Pb3CdSn2Te6 in Cmmm by r2SCAN -> atomic volume 33 A^3/atom
cubic perovskite BiAlO3 by MACE-MPA-0 (machine-learned potential) -> atomic volume 11 A^3/atom
AlLuO3 in P-3m1 by PBEsol -> atomic volume 11 A^3/atom
TaNb2CN2 in C2/m, under 8 GPa pressure by PBE -> atomic volume 11 A^3/atom
CoNi2Cu2 in R3m, -0.5% biaxial strain in the (0001) plane by PBEsol -> atomic volume 11 A^3/atom
PtNi3Ge2Si2 in Pm by MACE-MPA-0 (machine-learned potential) -> atomic volume 14 A^3/atom
RuNi3Ge2Si2 in Pm, -1% biaxial strain in the (001) plane by PBEsol -> atomic volume 13 A^3/atom
LaAgPb5 in P4/mmm by PBE -> atomic volume 31 A^3/atom
FeB-type YNi in Pnma, -0.8% biaxial strain in the (001) plane by PBEsol -> atomic volume 19 A^3/atom; vs observed: unstrained YNi (Pnma): volume 20.34 Å³/atom (diffraction)
CdSnF6 in R-3 by PET-MAD-S 1.6 (machine-learned potential) (remark: doubtful: it relaxed to a cell whose proportions differ from the given one's by over 8%) -> atomic volume 15 A^3/atom; vs observed: volume 15.06 Å³/atom (diffraction)
CrCoAs in P4/nmm by LDA -> atomic volume 12 A^3/atom
HfSSe in C2/m by PBE+D3(BJ) -> atomic volume 23 A^3/atom
Ga3InB2N6 in P3m1 by rev-vdW-DF2 -> atomic volume 11 A^3/atom
BiTiO3 in Pm-3m, under 2 GPa pressure by PBE -> atomic volume 12 A^3/atom
SnSi3 in Fmm2, ε_biax = +1.5% in the (010) plane by GFN1-xTB (tight binding) -> atomic volume 26 A^3/atom
Hf3Nb2Cr3N8 in Pm by CHGNet 0.3.0 (machine-learned potential) -> atomic volume 10 A^3/atom
NaCl-type strontium sulfide by r2SCAN -> atomic volume 28 A^3/atom; vs observed: volume 27.14 Å³/atom (diffraction)
Zn4STe3 in Pmm2 by Stillinger-Weber (force field) -> atomic volume 26 A^3/atom
GeSi2C2 in R3m, ε_biax = -0.8% in the (0001) plane by PET-MAD-S 1.6 (machine-learned potential) -> atomic volume 12 A^3/atom
SrZrSi2 in Amm2 by PBEsol -> atomic volume 22 A^3/atom
GeSi5C6 in P3m1, -3% uniaxial strain parallel to [11-20] by CHGNet 0.3.0 (machine-learned potential) -> atomic volume 11 A^3/atom
diamond cubic tin by PET-OMAD-S (machine-learned potential) -> atomic volume 35 A^3/atom; vs observed: volume 34.19 Å³/atom (diffraction)
Mo in Im-3m by CHGNet 0.3.0 (machine-learned potential) -> atomic volume 16 A^3/atom; vs observed: volume 15.59 Å³/atom (diffraction)
TiMo2Si2C5 in R3m, +4.5% uniaxial strain parallel to [1-100] by PBE -> atomic volume 12 A^3/atom